DFT results

When Pnma CoB(001) on P42/mnm SnO2(100), fit 2 is calculated with r²SCAN+rVV10 (remark: this method failed a lab check: work of separation), the ideal work of separation (W_sep) is 2.24 J m-2.
When the C2/c BiO2(11-1)/F-43m CdTe(110) heterojunction is calculated with r²SCAN+rVV10 with HSE06 band edges, the VBM of BiO2 relative to CdTe is -1.84 eV and the CBM of BiO2 relative to CdTe is -0.824 eV.
We ran DFT-r2SCAN on Al1 C3 Ta2 Ti2 in P6_3/mmc, no. 194 and found that its shear modulus G is 152 GPa and its Young's modulus is 366 GPa.
When Pm-3n Mo3Si(111) on P-3m1 CaZn2P2(0001) is calculated with r²SCAN+rVV10 with HSE06 band edges (remark: this method failed a lab check: a barrier's change between two metals on one substrate), the n-type SBH is 0.818 eV and the p-type SBH is 0.678 eV.
When O7 W3 in P3, no. 143 is calculated with DFT-r2SCAN, the enthalpy of formation is -2.13 eV/atom.
When P-6m2 WN(10-10) on P21/c ZrO2(110) is calculated with r²SCAN+rVV10 with HSE06 band edges (remark: this method failed a lab check: a barrier's change between two metals on one substrate), the n-type SBH is 1.69 eV and the p-type SBH is 3.51 eV.
We ran r²SCAN+rVV10 with HSE06 band edges on P63mc ZnO(10-10) on P63/mmc MoTe2(0001) and found that its VBM of ZnO relative to MoTe2 is -1.60 eV and its CBM of ZnO relative to MoTe2 is -0.282 eV.
We ran HSE06 + spin-orbit coupling on the interface of Ga0.4375In0.5625As with AlSb0.3125As0.6875 (substrate: In0.375Al0.625As(001)) and found that its CBM of AlSb0.3125As0.6875 relative to Ga0.4375In0.5625As is 0.773 eV, its VBM of Ga0.4375In0.5625As relative to AlSb0.3125As0.6875 is 0.199 eV, its computed band gap E_g of Ga0.4375In0.5625As is 0.625 eV and its computed band gap E_g of AlSb0.3125As0.6875 is 1.60 eV.
We ran r²SCAN+rVV10 on Im-3m W(110) deposited on C2/c SrGa4O7(001) (remark: this method failed a lab check: work of separation) and found that its ideal work of separation (W_sep) is 2.21 J m-2.
When the R-3 MgPSe3(0001)/P6_3/mmc MoTe2(0001) heterojunction is calculated with r²SCAN+rVV10 with HSE06 band edges, the VBM of MgPSe3 relative to MoTe2 is -1.43 eV and the CBM of MgPSe3 relative to MoTe2 is 0.366 eV.
When P63/mmc Ti(10-10) on P63mc MgTe(10-10) is calculated with r²SCAN+rVV10 (remark: this method failed a lab check: work of separation), the ideal work of separation (W_sep) is 1.70 J m-2.
We ran r²SCAN+rVV10 with HSE06 band edges on the F-43m CuCl(110)/R3c BiAlO3(11-20) heterojunction and found that its VBM of CuCl relative to BiAlO3 is 2.33 eV and its CBM of CuCl relative to BiAlO3 is 1.01 eV.
We ran DFT-r2SCAN on the MgY/a-HfSiO4 interface (remark: a learned potential made the glass) and found that its vacuum WF of the gate electrode with the dielectric removed is 2.95 eV.
When C2/c Nb2O5(111) deposited on C2/c Ta2O5(111), coincidence cell 2 is calculated with r²SCAN+rVV10, the ideal work of separation (W_sep) is 2.20 J m-2, the shortest film–substrate distance is 2.01 Å and the interfacial dipole is -0.126 eV.
We ran r²SCAN+rVV10 with HSE06 band edges on the P6_3/mmc BN(0001)/F-43m BeS(111)B heterojunction and found that its VBM of BN relative to BeS is -2.12 eV and its CBM of BN relative to BeS is -0.685 eV.
We ran r²SCAN+rVV10 with HSE06 band edges on the P4_2/nmc ZrO2(001)/P4_2/mnm SnO2(100) heterojunction and found that its VBM of ZrO2 relative to SnO2 is -0.247 eV and its CBM of ZrO2 relative to SnO2 is 2.59 eV.
We ran DFT-HSE06 on Cu1 F1 S1 Sr1 in P4/nmm, no. 129 and found that its computed E_gap is 2.88 eV. In experiments on it, the band gap is 3.1 eV.
When V(110) on top of corundum-structured Al2O3(0001) is calculated with r²SCAN+rVV10 (remark: this method failed a lab check: a work of adhesion's change between two substrates), the separation work is 2.00 J m-2, the effective work of adhesion min(W_sep, 2γ_metal) is 2.00 J m-2 and the θ_c is 108 °.
We ran an optimally tuned hybrid (PBE-based) on Ca4 O12 Pb1 Ti3 in P-1, no. 2 and found that its tuned SR EXX fraction is 22.7 % and its position variance ⟨r²⟩ − ⟨r⟩² of the tuning Wannier function is 1.19 Å².
When Pm-3m TiIr3(111) deposited on P4_2/mnm ZnF2(101), coincidence cell 2 is calculated with r²SCAN+rVV10 (remark: this method failed a lab check: work of separation), the ideal work of separation (W_sep) is 1.49 J m-2.
We ran r²SCAN+rVV10 on Fd-3m HfW2(100) on P-1 HfZrO4(001) [baddeleyite (001)] (remark: this method failed a lab check: work of separation) and found that its ideal work of separation (W_sep) is 3.00 J m-2.
When Cu3Au(111) on C-ended MoC(0001) (tungsten carbide structure) is calculated with r²SCAN+rVV10, the separation work is 3.67 J m-2, the effective work of adhesion min(W_sep, 2γ_metal) is 3.26 J m-2, the θ_c is 0 ° and the equilibrium interfacial distance d_0 is 1.56 Å.
We ran r²SCAN+rVV10 on B4C in P-1 and found that its density ρ is 2.55 g/cc, its energy relative to the most stable decomposition products is -43 meV atom⁻¹ and its cohesive energy of the solid is 6.69 eV/atom. Experiment gives B4C (R-3m) a density of 2.52 g/cm³ (pore-free) and a cohesive energy of 3020 kJ/mol, or 6.26 eV per atom.
When I4_1/a ZrGeO4(112) deposited on Fm-3m HfO2(111) is calculated with r²SCAN+rVV10, the ideal work of separation (W_sep) is 2.89 J m-2, the shortest film–substrate distance is 1.79 Å and the interfacial dipole is 0.410 eV.